Calculations on Sn$_2$WF$_8$ (C2/m, #12) with r²SCAN+U+rVV10 (remark: has imaginary modes; without LO-TO splitting) yield a highest zone-center phonon frequency of 611 cm⁻¹. Calculations on WMo2Se2S4 (P3m1) with r²SCAN+rVV10 yield a computed least direct gap of 0.72 eV and a computed band gap with spin-orbit coupling of 0.49 eV. With HSE06 + spin-orbit coupling, we obtain for electrons in K2CdP2O7 (C2/c) a Seebeck coefficient at 900 K (doping 1e+18 per cm³) of -550 μV/K, a Seebeck coefficient at 900 K (doping 1e+19 per cm³) of -353 μV/K and a Seebeck coefficient at 900 K (doping 1e+20 per cm³) of -167 μV/K. With r²SCAN+rVV10, we obtain for BiAuO$_3$ (Pnma, #62) a rms displacement along one axis at 298 K (Bi) of 0.085 Å, a rms displacement along one axis at 298 K (Au) of 0.078 Å and a rms displacement along one axis at 298 K (O) of 0.096 Å. Calculations on MgPSe$_2$S (C2/m, #12) with r²SCAN+rVV10 yield a nearest neighbours (P–S) of 2.04 Å, a nearest neighbours (P–Se) of 2.19 Å and a nearest neighbours (Mg–S) of 2.63 Å. With r²SCAN+U, we obtain for CoCrO$_4$ (Cmcm, #63) an isochoric specific heat at 298 K of 0.620 J/(g K). With r2SCAN meta-GGA, we obtain for monoclinic Ga$_2$Se$_3$ (temp. 600 K) a median free path (heat carriers) of 40 nm, a median speed (heat carriers) of 2.0 km/s and a median lifetime (heat carriers) of 18 ps. With r2SCAN meta-GGA, we obtain for CaGaO(BO$_3$) (Ccc2, #37) an energy above hull of 10 meV/atom, a cohesive energy of 5.92 eV/atom and a density of 3.26 g/cm³. Calculations on conduction electrons in CdSnAsP (I2$_1$2$_1$2$_1$, #24) with r²SCAN + spin-orbit coupling (remark: The undoped crystal's own electrons and holes change the coefficient by 10 μV/K or more up to 10¹⁸ per cm³ at 900 K, and the second set's often at heavier doping and lower temperature too. Those values hang on the gap, and on giving electrons and holes the same relaxation time. r2SCAN usually makes a gap too narrow. HSE06 gives these bands a gap of 0.75 eV) yield a Seebeck coefficient at 900 K (doping 1e+18 per cm³) of -187 μV/K and a Seebeck coefficient at 900 K (doping 1e+19 per cm³) of -121 μV/K. With r²SCAN + spin-orbit coupling, we obtain for conduction electrons in high-temperature BaSiO$_3$ a highest power factor over relaxation time (300 K) of 2.8 ×10¹⁰ W/(m K² s), a highest power factor over relaxation time (600 K) of 7.8 ×10¹⁰ W/(m K² s) and a highest power factor over relaxation time (900 K) of 14 ×10¹⁰ W/(m K² s). With r²SCAN+U+rVV10, we obtain for CoZrBr$_6$ (C2/c, #15) (temp. 300 K) a lattice thermal conductivity within one 100 nm grain (a) of 1.2 W/(m K), a lattice thermal conductivity within one 100 nm grain (b) of 1.1 W/(m K) and a lattice thermal conductivity within one 100 nm grain (c) of 0.40 W/(m K). Calculations on Ag$_3$PTe$_4$ (Pmn2$_1$, #31) with r²SCAN + spin-orbit coupling (remark: The undoped crystal's own electrons and holes change the coefficient by 10 μV/K or more up to 10¹⁸ per cm³ at 300 K, up to 10¹⁹ at 600 K and up to 10²⁰ at 900 K, and the second set's often at heavier doping and lower temperature too. Those values hang on the gap, and on giving electrons and holes the same relaxation time. r2SCAN usually makes a gap too narrow. HSE06 gives these bands a gap of 0.52 eV) yield a undoped carriers of each sign (300 K) of 2.7e+17 per cm³, a undoped carriers of each sign (600 K) of 5.8e+18 per cm³ and a undoped carriers of each sign (900 K) of 2.7e+19 per cm³. With r2SCAN meta-GGA, we obtain for Ba$_2$Zn$_2$O$_2$TeSe (P3m1, #156) a vibrational free energy (50 K) of 32 meV/atom, a vibrational free energy (100 K) of 27 meV/atom, a vibrational free energy (200 K) of 6 meV/atom, a vibrational free energy (298 K) of -27 meV/atom, a vibrational free energy (600 K) of -168 meV/atom and a vibrational free energy (1000 K) of -413 meV/atom. Calculations on ordered ZrSe$_{1.5}$S$_{1.5}$ (Pm, #6) (temp. 300 K) with r²SCAN+rVV10 yield a frequency below which heat is carried (50%) of 48 cm-1 and a frequency below which heat is carried (90%) of 125 cm-1. With r2SCAN meta-GGA, we obtain for CsKHfO$_3$ (Cmcm, #63) a volume of 19.9 Å³ per atom. With r2SCAN meta-GGA, we obtain for InGaO2 (R-3m) (at 600 K) (remark: metallic, and in good metals electrons carry most of the heat; the lattice part leaves out scattering by electrons, so may be too high) a lattice thermal conductivity (a) of 9.5 W/(m K), a lattice thermal conductivity (b) of 9.5 W/(m K) and a lattice thermal conductivity (c) of 5.6 W/(m K). Calculations on GeSi7 (P-43m) with r2SCAN meta-GGA yield a mean static permittivity of 12.0, a mean polar phonon of 30 meV and a mean phonon of 39 meV. Calculations on antifluorite K2PtCl6 with r²SCAN + spin-orbit coupling yield a undoped carriers of each sign (900 K) of 4.9e+15 per cm³. With r2SCAN meta-GGA, we obtain for Na$_2$NbF$_6$ (P4$_2$/mnm, #136) an energy above hull of 8 meV/atom, a cohesive energy of 4.75 eV/atom and a density of 3.27 g/cm³. With r²SCAN + spin-orbit coupling, we obtain for conduction electrons in SrMgCr$_2$O$_8$ (P$\bar{3}$m1, #164) (remark: The electrons are so heavy that they may hop rather than move in bands, which the calculation assumes) a Seebeck coefficient at 600 K (doping 1e+18 per cm³) of -838 μV/K, a Seebeck coefficient at 600 K (doping 1e+19 per cm³) of -640 μV/K, a Seebeck coefficient at 600 K (doping 1e+20 per cm³) of -441 μV/K and a Seebeck coefficient at 600 K (doping 1e+21 per cm³) of -241 μV/K. Calculations on YZnSn (P6$_3$/mmc, #194) with r2SCAN meta-GGA yield a percent change of axes for 1 percent of volume (a) of 0.22 and a percent change of axes for 1 percent of volume (c) of 0.55. Calculations on ordered PtSe$_{0.5}$S$_{0.5}$ (P$\bar{4}$m2, #115) with r2SCAN meta-GGA yield a static dielectric constant of 14.9. With r2SCAN meta-GGA, we obtain for L10 FePt (P4/mmm) a zero point swelling of 0.38 % of volume, a volume at 300 K of 14.07 Å³/atom, a density at 300 K of 14.81 g/cm³, a static bulk modulus of 216 GPa, a bulk modulus at 0 K of 213 GPa and a bulk modulus at 300 K of 206 GPa. Measurements on it find a volume of 13.80 Å³/atom (diffraction). Measurements on FePt (L1_0 tetragonal, P4/mmm) find a bulk modulus of 231 GPa (300 K, high-pressure synchrotron powder XRD). Measurements on FePt (tetraferroplatinum, P4/mmm) find a density of 15.07 g/cm³. With r2SCAN meta-GGA, we obtain for LiGaGe-type LiZnSb (temp. 300 K) a lattice thermal conductivity within one 100 nm grain (a) of 1.6 W/(m K), a lattice thermal conductivity within one 100 nm grain (b) of 1.6 W/(m K) and a lattice thermal conductivity within one 100 nm grain (c) of 1.9 W/(m K). With r²SCAN+rVV10, we obtain for Ba$_2$BiFeS$_5$ (Pnma, #62) a volume of 26.4 Å³ per atom. When Ba2BiFeS5 (Pnma) is measured, the volume is 26.52 Å³/atom (293 K, diffraction). Calculations on ordered Mg$_{0.5}$Cd$_{0.5}$Te (Pmn2$_1$, #31) (temp. 300 K) with r²SCAN+rVV10 yield a median free path (heat carriers) of 93 nm, a median speed (heat carriers) of 1.5 km/s and a median lifetime (heat carriers) of 66 ps. With r²SCAN + spin-orbit coupling, we obtain for holes in SrY2S4 (Pnma) a Seebeck coefficient at 600 K (doping 1e+18 per cm³) of 614 μV/K, a Seebeck coefficient at 600 K (doping 1e+19 per cm³) of 417 μV/K, a Seebeck coefficient at 600 K (doping 1e+20 per cm³) of 227 μV/K and a Seebeck coefficient at 600 K (doping 1e+21 per cm³) of 89 μV/K. With r²SCAN + spin-orbit coupling, we obtain for BaNbO$_3$ (P6$_3$/mmc, #194) (remark: The undoped crystal's own electrons and holes change the coefficient by 10 μV/K or more up to 10¹⁹ per cm³ at 300 K, up to 10²⁰ at 600 K and up to 10²⁰ at 900 K, and the second set's often at heavier doping and lower temperature too. Those values hang on the gap, and on giving electrons and holes the same relaxation time. r2SCAN usually makes a gap too narrow. HSE06 gives these bands a gap of 0.84 eV) a undoped carriers of each sign (300 K) of 8.3e+18 per cm³, a undoped carriers of each sign (600 K) of 5.6e+19 per cm³ and a undoped carriers of each sign (900 K) of 1.5e+20 per cm³. With r2SCAN meta-GGA, we obtain for trigonal Rb$_2$GeF$_6$ a highest phonon frequency of 634 cm-1, a highest longitudinal phonon frequency at gamma of 634 cm-1, a mean phonon frequency of 260 cm-1, a Debye temperature of the mean phonon frequency of 499 K, a widest phonon gap of 85 cm-1 and a zero point energy of 48.4 meV/atom. With r2SCAN meta-GGA, we obtain for ZnGaPS (R3m) a mean phonon frequency (Zn) of 147 cm-1, a mean phonon frequency (Ga) of 183 cm-1, a mean phonon frequency (P) of 324 cm-1 and a mean phonon frequency (S) of 271 cm-1. Calculations on LaYCu$_2$O$_2$Se$_2$ (P4mm, #99) with r2SCAN meta-GGA yield a rms displacement at 298 K (La, c) of 0.086 Å, a rms displacement at 298 K (La, perpendicular to c) of 0.072 Å, a rms displacement at 298 K (Y, c) of 0.083 Å, a rms displacement at 298 K (Y, perpendicular to c) of 0.078 Å, a rms displacement at 298 K (Cu, c) of 0.142 Å and a rms displacement at 298 K (Cu, perpendicular to c) of 0.156 Å. Calculations on positive charge carriers (holes) in SrGa$_4$O$_7$ (Pmn2$_1$, #31) with r²SCAN + spin-orbit coupling (remark: The holes are so heavy that they may hop rather than move in bands, which the calculation assumes) yield a highest power factor over relaxation time (300 K) of 12 ×10¹⁰ W/(m K² s), a highest power factor over relaxation time (600 K) of 13 ×10¹⁰ W/(m K² s) and a highest power factor over relaxation time (900 K) of 14 ×10¹⁰ W/(m K² s).